DFT results

PBE+U run on LiV₄Fe₃O₁₂ in R3̄, no. 148 finished: cell parameter a = 10.48 Å, unit-cell edge length c = 6.514 Å
LDA run on ordered In₀.₅Ga₀.₅Se in I4/mcm, no. 140 finished: cell parameter a = 7.782 Å, unit-cell edge length c = 6.210 Å, mass density = 6.050 g/cm3, mean nearest-neighbor separation = 2.591 Å, shortest In–X distance (X in the first shell) = 3.105 Å, distance from In to its farthest first-shell neighbor = 3.284 Å; vs lab value: a = 8.051, c = 6.317 Å (X-ray diffraction)
r2SCAN+D3(BJ) run on ordered InSe₀.₇₅S₀.₂₅ in P3m1, no. 156 finished: cell parameter a = 3.984 Å, unit-cell edge length c = 16.79 Å, mass density = 5.239 g/cm3, mean nearest-neighbor separation = 2.614 Å
r2SCAN run on rock-salt GeS in Fm-3m finished: cell parameter a = 5.390 Å, mass density = 4.442 g/cm3, mean nearest-neighbor separation = 2.695 Å, minimum nearest-neighbour distance for Ge = 2.695 Å; vs lab value: GeS (amorphous): density 3.31 g/cm³
PBEsol run on TiGe2TaO6 in P4/mmm finished: cell parameter a = 3.945 Å, unit-cell edge length c = 7.805 Å, mass density = 6.427 g/cm3, mean nearest-neighbor separation = 2.054 Å
PBE run on PbTiN2 in R-3m, at 4 GPa finished: cell parameter a = 3.170 Å, unit-cell edge length c = 17.84 Å, mass density = 9.087 g/cm3, mean nearest-neighbor separation = 2.250 Å, shortest Pb–X distance (X in the first shell) = 2.641 Å, distance from Pb to its farthest first-shell neighbor = 2.641 Å
PBE run on Ga₃Al₃P₅As in Pmm2, no. 25 finished: cell parameter a = 3.924 Å, b = 11.77 Å, unit-cell edge length c = 5.532 Å, mass density = 3.378 g/cm3, mean nearest-neighbor separation = 2.390 Å, shortest Al–X distance (X in the first shell) = 2.375 Å
PBE run on Mn₃Ni₂₀As₆ in Fm3̄m, no. 225 finished: cell parameter a = 11.37 Å
r2SCAN+rVV10 run on hexagonal GST-147 in P3̄m1, no. 164 finished: cell parameter a = 4.275 Å, unit-cell edge length c = 24.10 Å, mass density = 6.326 g/cm3, mean nearest-neighbor separation = 3.010 Å, shortest Sb–X distance (X in the first shell) = 2.998 Å, distance from Sb to its farthest first-shell neighbor = 3.178 Å; vs lab value: a = 4.21, c = 23.65 Å (hexagonal), density 6.503 g/cm³ (trigonal, calculated from lattice parameters)
PBE run on ScVC₂ in R3̄m, no. 166, (0001) in-plane biaxial strain of +1.5% finished: cell parameter a = 3.120 Å, unit-cell edge length c = 15.27 Å, mass density = 4.642 g/cm3, mean nearest-neighbor separation = 2.169 Å, shortest V–X distance (X in the first shell) = 2.129 Å, distance from V to its farthest first-shell neighbor = 2.129 Å
PBE run on Sc5AlN6 in C2/m finished: cell parameter a = 16.31 Å, b = 3.144 Å, unit-cell edge length c = 5.461 Å, mass density = 4.218 g/cm3, mean nearest-neighbor separation = 2.200 Å, interaxial angle β in the conventional cell = 109.2 °
PBEsol run on chromite (FeCr₂O₄) finished: cell parameter a = 8.270 Å, mass density = 5.257 g/cm3, mean nearest-neighbor separation = 1.956 Å, shortest Fe–X distance (X in the first shell) = 1.947 Å, distance from Fe to its farthest first-shell neighbor = 1.947 Å; vs lab value: a = 8.379 Å (chromite), density 5.09 g/cm³ (chromite, spinel, 298 K)
PBEsol run on Co2OS in P-6m2 finished: cell parameter a = 3.034 Å, unit-cell edge length c = 5.020 Å, mass density = 6.885 g/cm3, mean nearest-neighbor separation = 2.152 Å, shortest S–X distance (X in the first shell) = 2.150 Å, distance from S to its farthest first-shell neighbor = 2.150 Å
PBE run on HfGeSi₄N₈ in I4̄, no. 82 finished: cell parameter a = 6.768 Å, unit-cell edge length c = 6.684 Å, mass density = 5.159 g/cm3, mean nearest-neighbor separation = 1.777 Å, shortest Hf–X distance (X in the first shell) = 2.012 Å, distance from Hf to its farthest first-shell neighbor = 2.012 Å
PBEsol run on MnFeCo3Ni3 in P-4m2, at 6 GPa finished: cell parameter a = 3.479 Å, unit-cell edge length c = 6.808 Å, mass density = 9.345 g/cm3, mean nearest-neighbor separation = 2.424 Å, shortest Fe–X distance (X in the first shell) = 2.414 Å, distance from Fe to its farthest first-shell neighbor = 2.460 Å
PBEsol run on SnSiC2 in P3m1, -2% uniaxial strain along [0001] finished: cell parameter a = 3.333 Å, unit-cell edge length c = 16.08 Å, mass density = 5.498 g/cm3, mean nearest-neighbor separation = 1.967 Å, shortest Sn–X distance (X in the first shell) = 2.085 Å, distance from Sn to its farthest first-shell neighbor = 2.167 Å
PBEsol run on ordered Cd₀.₅Zn₀.₅O in P3m1, no. 156, at a pressure of 10 GPa finished: cell parameter a = 3.263 Å, unit-cell edge length c = 5.586 Å, mass density = 6.764 g/cm3, mean nearest-neighbor separation = 1.971 Å, shortest Zn–X distance (X in the first shell) = 1.894 Å, distance from Zn to its farthest first-shell neighbor = 1.970 Å
PBEsol run on potassium antimonide (K₃Sb) in P6₃/mmc, no. 194, (0001) in-plane biaxial strain of +1% finished: cell parameter a = 6.081 Å, unit-cell edge length c = 10.66 Å, mass density = 2.326 g/cm3, mean nearest-neighbor separation = 3.521 Å, shortest Sb–X distance (X in the first shell) = 3.511 Å, distance from Sb to its farthest first-shell neighbor = 3.944 Å; vs lab value: unstrained K3Sb (Na3As type, P63/mmc): density 2.35 g/cm³; unstrained K3Sb (α, P63/mmc): a = 6.03, c = 10.69 Å
PBE run on FeNiAs₈ in C2/c, no. 15 finished: cell parameter a = 5.629 Å, b = 11.27 Å, unit-cell edge length c = 12.07 Å, interaxial angle β in the conventional cell = 92.60 °
PBEsol run on ordered Hf₀.₂₅Zr₀.₇₅O₂ in Pm, no. 6, (001) in-plane biaxial strain of -1.2% finished: cell parameter a = 5.313 Å, b = 3.370 Å, unit-cell edge length c = 7.718 Å, mass density = 6.971 g/cm3, mean nearest-neighbor separation = 2.087 Å, shortest Zr–X distance (X in the first shell) = 2.052 Å
PBEsol run on NbTi₂MoN₄ in P4/mmm, no. 123, at a pressure of 6 GPa finished: cell parameter a = 3.010 Å, unit-cell edge length c = 8.485 Å, mass density = 7.360 g/cm3, mean nearest-neighbor separation = 2.103 Å, shortest Ti–X distance (X in the first shell) = 2.075 Å, distance from Ti to its farthest first-shell neighbor = 2.168 Å
PBE run on ordered CoGa₀.₅Al₀.₅ in P4/mmm, no. 123, (110) in-plane biaxial strain of +1% finished: cell parameter a = 2.880 Å, unit-cell edge length c = 5.799 Å, mass density = 7.407 g/cm3, mean nearest-neighbor separation = 2.484 Å, shortest Co–X distance (X in the first shell) = 2.482 Å, distance from Co to its farthest first-shell neighbor = 2.518 Å
PBE run on α-silicon nitride in P31c, no. 159 finished: cell parameter a = 7.834 Å, unit-cell edge length c = 5.678 Å, mass density = 3.087 g/cm3, mean nearest-neighbor separation = 1.745 Å, minimum nearest-neighbour distance for Si = 1.739 Å; vs lab value: a = 7.748, c = 5.618 Å (hexagonal, 298 K, hexagonal form with the longer c axis), density 3184 kg/m³, or 3.184 g/cm³ (α)
PBEsol run on Zn₂AsI in R3m, no. 160, (0001) in-plane biaxial strain of -1% finished: cell parameter a = 4.115 Å, unit-cell edge length c = 21.59 Å, mass density = 5.234 g/cm3, mean nearest-neighbor separation = 2.459 Å, shortest As–X distance (X in the first shell) = 2.345 Å, distance from As to its farthest first-shell neighbor = 2.377 Å